Simulation summary

Pa2Ni8P [Amm2, orthorhombic] was studied in DFT (r2SCAN), where its energy of formation equals -0.53 eV/atom. sulvanite-type copper tantalum sulfide was studied in r²SCAN+rVV10, where its volume equals 20.2 Å³/atom. Within DFT (r2SCAN), RbPbBiF6 [Cmcm, orthorhombic] is found to have a density of 6.50 g/cm³, an energy above competing phases of 26 meV/atom and a cohesive energy of 3.91 eV/atom. zeolitic SiO2 (IZA code STF) under 1 bar at 309 K (SF6 alone) was studied in PBE-D4, where its heat of adsorption equals 45.9 kJ/mol and its barrier through the crystal equals 3.69 RT. Within DFT (r2SCAN), LiMg3 [Fm-3m] is found to have a volume of 21.3 Å³/atom. Within r²SCAN+rVV10, Th2BiSb3 [P-4m2, tetragonal] is found to have a volume of 30.1 Å³/atom. CaMn4Al8H [I4/mmm] was studied in DFT (r2SCAN), where its energy of formation equals -0.25 eV/atom. Within DFT (r2SCAN), RbIrGe [Cmcm, orthorhombic] is found to have a net moment of 0.00 μB/atom. ScNiGe [Pnma, orthorhombic] was studied in DFT (r2SCAN), where its volume equals 15.4 Å³/atom. Within r²SCAN+rVV10, TlInBr4Cl2 [C2, monoclinic] is found to have an energy of formation of -0.92 eV/atom. Within DFT (r2SCAN), EuTmCuS3 [Cmcm, orthorhombic] is found to have a density of 6.43 g/cm³ and an energy above competing phases of -18 meV/atom. Within DFT-PBEsol, GaIn3P2Sb2 on +0.8%-strained InAs (cation first) is found to have a size of the barrier's strain of 0.707 %. Si: silicon with 3 As added and 4 Si removed, in charge state +1, structure 2d8283 was studied in PBEsol, where its energy from the start equals -0.68 eV. CuAl2-type Ta2Ni [I4/mcm, tetragonal] was studied in DFT (r2SCAN), where its net moment equals 0.00 μB/atom. LaRhIn [P-62m, hexagonal] was studied in DFT (r2SCAN), where its energy of formation equals -0.81 eV/atom. RuSi4P4 [P1, triclinic] was studied in hybrid DFT (HSE06), where its calculated band gap equals 2.23 eV. In the lab, it shows a band gap of 1.9 eV (powder, diffuse reflectance). copper chromium disulfide [R3m, rhombohedral] was studied in DFT (r2SCAN), where its largest atomic moment equals 2.75 μB, its magnetisation equals 0.00 T and its lead of parallel spins over the best other order equals -4 meV per magnetic atom. As measured, it has an ordered moment of 2.37 μB (for Cr, by neutron diffraction). Within DFT (r2SCAN), TaMoO2(PO4)2 [P4/n, tetragonal] is found to have a volume of 11.7 Å³/atom. Ti(SO4)2 [P-3] was studied in r²SCAN+D4, where its energy of formation equals -1.91 eV/atom. Lithium in an interstitial position in ZnBeS2 [Pmc2_1, orthorhombic] was studied in the study of a defect (r²SCAN, against HSE06's band edges, with one trapped carrier's self-interaction removed), where its defect's formation energy in mid-gap, under the growth that favours it equals 1.24 eV. Within PBE, a slab of rhodium on iridium (111) subjected to −2 percent strain is found to have a d-band centre of -2.09 eV, a lowest exchange energy with the second layer of -0.05 eV, a height of OH above the scaling line of -0.03 eV and an overpotential of oxygen reduction of 1.32 V. Within DFT-PBE, La2Sb [Pnnm, orthorhombic] is found to have a volume of 39.4 Å³/atom. Experiment gives La2Sb (I4/mmm) a volume of 32.32 Å³/atom (diffraction). LiAsSe2 [Cc, monoclinic] was studied in r²SCAN+rVV10, where its volume equals 21.9 Å³/atom. In experiments on it, the volume is 21.74 Å³/atom (100 K, diffraction). double perovskite Sr2CoNbO6 [Fm-3m, cubic] was studied in DFT (r2SCAN), where its energy of formation equals -2.77 eV/atom.